Calculated properties

According to r2SCAN, HfYN2 (space group #166) has a V/N of 12.9 Å³/atom. At the r2SCAN level, BaGdO2 (space group R-3m) shows a V/N of 17.4 Å³/atom. According to r2SCAN, PbGeTeO6 (space group #149) has a V/N of 13.7 Å³/atom. As measured, TbRhIn (P-62m) has a volume of 21.02 Å³/atom (diffraction). At the r2SCAN level, TbRhIn (space group P-62m) shows a V/N of 21.1 Å³/atom. According to rev-vdW-DF2, Cs4O (space group #141) has a V/N of 76.9 Å³/atom. According to r2SCAN, RhZr4Si (space group #124) has a V/N of 19.6 Å³/atom. At the HSE06 level, BeTe (space group F-43m) shows a V/N of 22.4 Å³/atom. At the r2SCAN+rVV10 level, GeS2F12 (space group #58) shows a V/N of 13.8 Å³/atom. According to r2SCAN, Ru2NbTb (space group #225) has a V/N of 17.4 Å³/atom. According to HSEsol, SnHgK2Te4 (space group #121) has a V/N of 33.5 Å³/atom. At the r2SCAN+rVV10 level, Ti2NbO6 (space group P-31m) shows a V/N of 10.6 Å³/atom. At the r2SCAN level, AlGa2P3 (space group #119) shows a V/N of 20.4 Å³/atom. At the r2SCAN+D4 level, IrSb2 (space group #2) shows a V/N of 23.5 Å³/atom. According to LDA, Ni4Sr3Li3N4 (space group #71) has a V/N of 15.8 Å³/atom. At the r2SCAN level, OsTaZr (space group #74) shows a V/N of 18.4 Å³/atom. At the vdW-DF-cx level, GeSbTe3 (space group #148) shows a V/N of 31.5 Å³/atom. When VTe2 (C2/m) is measured, the volume is 24.47 Å³/atom (diffraction). According to r2SCAN+rVV10, vanadium ditelluride (space group #164) has a V/N of 25.8 Å³/atom. At the HSEsol level, Be4CdTe5 (space group #119) shows a V/N of 24.1 Å³/atom. According to r2SCAN+U, CdAg2O4 (space group #88) has a V/N of 12.4 Å³/atom. According to rev-vdW-DF2, Th2PtAs2 (space group P63/mmc) has a V/N of 23.6 Å³/atom. According to r2SCAN, PbZn2SiAs4 (space group #82) has a V/N of 23.9 Å³/atom. Experimentally, Ba7B4S13 (C2/c) has a volume of 25.84 Å³/atom (diffraction). According to HSEsol, Ba7B4S13 (space group #15) has a V/N of 25.1 Å³/atom. According to r2SCAN, Al2Co15Ce2 (space group #166) has a V/N of 13.0 Å³/atom. At the r2SCAN+rVV10 level, Ta3S4 (space group #176) shows a V/N of 18.9 Å³/atom.